Compound  Symmetry  System  Functional  Remark  Result  expt.
monoclinic Cd2 Mn1 O6 Sb1  C2/m  point defect Hg_Cd, on 1 of 8 sublattice sites  PBEsol  not the ground state  calculated largest eigenvalue gap in the neighborhood of the Fermi level 0.350 eV; calculated electronic gap between occupied and empty levels 0.350 eV  -
trigonal Br6 Cs1 Mn1 Sc1  P312  point defect Cl_Br, 16.7% Cl doping  r2SCAN0  -  calculated largest eigenvalue gap in the neighborhood of the Fermi level 5.268 eV; calculated electronic gap between occupied and empty levels 5.268 eV; net spin magnetic moment per cell 5 μ_B; highest spin magnetic moment among all atomic sites 4.612 μ_B  -
orthorhombic Ag1 O2 Rb1  Cmcm  point defect P_O, on 1 of 16 sublattice sites  r2SCAN  -  calculated largest eigenvalue gap in the neighborhood of the Fermi level 1.257 eV; calculated electronic gap between occupied and empty levels 1.257 eV  -
Ruddlesden–Popper Sr3Ti2O7  I4/mmm  point defect Se_O (site 1 of 3), on 1 of 28 sublattice sites  r2SCAN+rVV10  -  calculated largest eigenvalue gap in the neighborhood of the Fermi level 1.678 eV; calculated electronic gap between occupied and empty levels 1.678 eV  undoped Sr3Ti2O7 (layered perovskite, I4/mmm): band gap = 3.2 eV
tetragonal Bi2 Ca4 O1  I4/mmm  point defect Se_Bi, on 1 of 10 sublattice sites  N12  -  calculated largest eigenvalue gap in the neighborhood of the Fermi level 0.684 eV; calculated electronic gap between occupied and empty levels 0.000 eV  -
cubic magnesium nitride (Mg3N2)  Ia-3  -  mBEEF  -  calculated largest eigenvalue gap in the neighborhood of the Fermi level 2.351 eV; calculated electronic gap between occupied and empty levels 2.351 eV  band gap = 2.8 eV
Pd2OCl2  I41/amd  neutral Cl vacancy, 30-atom cell  HSE06  -  calculated largest eigenvalue gap in the neighborhood of the Fermi level 1.188 eV; calculated electronic gap between occupied and empty levels 1.188 eV; net spin magnetic moment per cell 1 μ_B; highest spin magnetic moment among all atomic sites 0.271 μ_B  -
GeSiO4  Cmmm  Br substituting for O (next to 1 Ge and 2 Si), 1 in 16  AM05  doubtful: the moment doesn't fit the electron count, so bands are partly filled on this k-mesh  calculated largest eigenvalue gap in the neighborhood of the Fermi level 1.585 eV; calculated electronic gap between occupied and empty levels 0.000 eV  -
KYIn2I6  R3  S substituting for I (2-fold site), 1 in 18  r2SCAN0  doubtful  calculated largest eigenvalue gap in the neighborhood of the Fermi level 1.944 eV  -
Cs2NaVO4  P21/m  neutral Cu interstitial, 32-atom cell  HSE06  -  calculated largest eigenvalue gap in the neighborhood of the Fermi level 3.360 eV; calculated electronic gap between occupied and empty levels 0.198 eV; net spin magnetic moment per cell 1 μ_B; highest spin magnetic moment among all atomic sites 0.381 μ_B  -
monoclinic Cr1 F1 O4 Y1  C2/m  neutral point defect V_Cr, 28 atoms per supercell  WC  -  calculated largest eigenvalue gap in the neighborhood of the Fermi level 1.527 eV; calculated electronic gap between occupied and empty levels 0.313 eV  -
orthorhombic Ba1 Cu1 Te3 Y1  Cmcm  -  mTASK  -  calculated largest eigenvalue gap in the neighborhood of the Fermi level 1.606 eV; calculated electronic gap between occupied and empty levels 1.606 eV  -
wurtzite gallium(III) phosphide  -  point defect Al_Ga, on 1 of 24 sublattice sites  HISS  -  calculated largest eigenvalue gap in the neighborhood of the Fermi level 2.499 eV; calculated electronic gap between occupied and empty levels 2.499 eV  GaP (P63mc): band gap = 2.19 eV (nanostructure, film, 10 K, photoluminescence excitation)
monoclinic Ba2 N3 Ta1  C2/c  point defect C_N (site 1 of 4), on 1 of 12 sublattice sites  HSE06  -  calculated largest eigenvalue gap in the neighborhood of the Fermi level 1.385 eV; calculated electronic gap between occupied and empty levels 0.810 eV; net spin magnetic moment per cell 1 μ_B; highest spin magnetic moment among all atomic sites 0.402 μ_B  -
orthorhombic calcium fluoride  -  point defect Ga_Ca, on 1 of 8 sublattice sites  PBEsol  doubtful  calculated largest eigenvalue gap in the neighborhood of the Fermi level 3.757 eV  undoped CaF2 (Fm-3m): optical gap = 11.11 eV (single crystal, synchrotron normal-incidence reflectance)
cinnabar (mercuric sulfide)  P3221  point defect Sn_S, on 1 of 12 sublattice sites  CAM-B3LYP  -  calculated largest eigenvalue gap in the neighborhood of the Fermi level 3.728 eV; calculated electronic gap between occupied and empty levels 3.728 eV  undoped HgS (P3121): band gap = 2.0 eV (red form)
orthorhombic magnesium germanium nitride  -  point defect Si_Ge, on 1 of 8 sublattice sites  HSE06  -  calculated largest eigenvalue gap in the neighborhood of the Fermi level 4.399 eV; calculated electronic gap between occupied and empty levels 4.399 eV  MgGeN2 (Pna21): band gap = 4.28 eV (film, optical transmittance)
monoclinic At1 Ba2 F1 O1  C2/m  neutral point defect V_F, 30 atoms per supercell  HSE06  -  calculated largest eigenvalue gap in the neighborhood of the Fermi level 2.931 eV; calculated electronic gap between occupied and empty levels 0.722 eV; net spin magnetic moment per cell 1 μ_B; highest spin magnetic moment among all atomic sites 0.036 μ_B  -
monoclinic Al2 N7 Sc4 Y1  C2/m  neutral point defect Y_Sc (site 1 of 2), 42 atoms per supercell  mBJ  -  calculated largest eigenvalue gap in the neighborhood of the Fermi level 1.398 eV; calculated electronic gap between occupied and empty levels 1.398 eV  -
monoclinic O1 Sn2 Sr6  P21/c  neutral point defect V_Sn, 36 atoms per supercell  HSE06  -  calculated largest eigenvalue gap in the neighborhood of the Fermi level 0.443 eV; calculated electronic gap between occupied and empty levels 0.000 eV  -
rhombohedral Ba2 Cd1 O6 Te1  R-3  neutral point defect Cd_Ba, 30 atoms per supercell  DD-r2SCANH  -  calculated largest eigenvalue gap in the neighborhood of the Fermi level 3.829 eV; calculated electronic gap between occupied and empty levels 3.829 eV  undoped Ba2 Cd1 O6 Te1 (I4/m): band gap = 3.3 eV (powder, diffuse reflectance)
MgCd2ZnO4  Cm  Al substituting for Mg (site 1 of 2), 1 in 4  HSE06  -  calculated largest eigenvalue gap in the neighborhood of the Fermi level 1.639 eV; calculated electronic gap between occupied and empty levels 0.000 eV  -
rhombohedral Ga3 O7 V1  R3m  point defect Ti_Ga, on 1 of 9 sublattice sites  HSE06  doubtful  calculated largest eigenvalue gap in the neighborhood of the Fermi level 2.657 eV  -
Pb2As3O6Br  P21/m  S substituting for Br, 1 in 4  HISS  doubtful  calculated largest eigenvalue gap in the neighborhood of the Fermi level 2.320 eV  -
gamma-lithium orthothiophosphate  -  point defect Br_S (site 2 of 3), on 1 of 16 sublattice sites  PBEsol  doubtful  calculated largest eigenvalue gap in the neighborhood of the Fermi level 1.035 eV  -
rhombohedral Cd5 Se6 Te2 Zn3  R3m  -  HSEsol  -  calculated largest eigenvalue gap in the neighborhood of the Fermi level 0.513 eV; calculated electronic gap between occupied and empty levels 0.513 eV  -
zircon-type LuVO4  I41/amd  Cd substituting for V, 1 in 6  SOGGA11  doubtful: the moment doesn't fit the electron count, so bands are partly filled on this k-mesh  calculated largest eigenvalue gap in the neighborhood of the Fermi level 2.477 eV; calculated electronic gap between occupied and empty levels 0.000 eV  undoped LuVO4 (I41/amd): band gap = 3.76 eV (optical absorption)
thortveitite-type calcium pyroarsenate  -  point defect H_O (site 1 of 3), on 1 of 21 sublattice sites  r2SCAN+D3(BJ)  doubtful: the cell's symmetry or starting geometry may have kept it from a lower structure  calculated largest eigenvalue gap in the neighborhood of the Fermi level 1.695 eV; calculated electronic gap between occupied and empty levels 0.568 eV  -
orthorhombic Ag3 Nb1 S2 Se2  Cmm2  point defect Sb_Nb, on 1 of 4 sublattice sites  DD-r2SCANH  -  calculated largest eigenvalue gap in the neighborhood of the Fermi level 2.606 eV; calculated electronic gap between occupied and empty levels 2.606 eV  -
cubic Ge1 Li1 Lu1 Ni1  F-43m  point defect Mg_Li, on 1 of 8 sublattice sites  HSE06  doubtful  calculated largest eigenvalue gap in the neighborhood of the Fermi level 0.382 eV; net spin magnetic moment per cell 0.000 μ_B; highest spin magnetic moment among all atomic sites 0.000 μ_B  -
monoclinic Bi1 Sb3 Se4 Te2  Cm  point defect Cl_Se (site 2 of 4), on 1 of 12 sublattice sites  r2SCAN+D3(BJ)  -  calculated largest eigenvalue gap in the neighborhood of the Fermi level 0.620 eV; calculated electronic gap between occupied and empty levels 0.000 eV  -
orthorhombic B2 C2 Mg1  Pnnm  neutral point defect C_B, 60 atoms per supercell  vdW-DF-cx  doubtful: the moment doesn't fit the electron count, so bands are partly filled on this k-mesh  calculated largest eigenvalue gap in the neighborhood of the Fermi level 0.727 eV; calculated electronic gap between occupied and empty levels 0.000 eV  -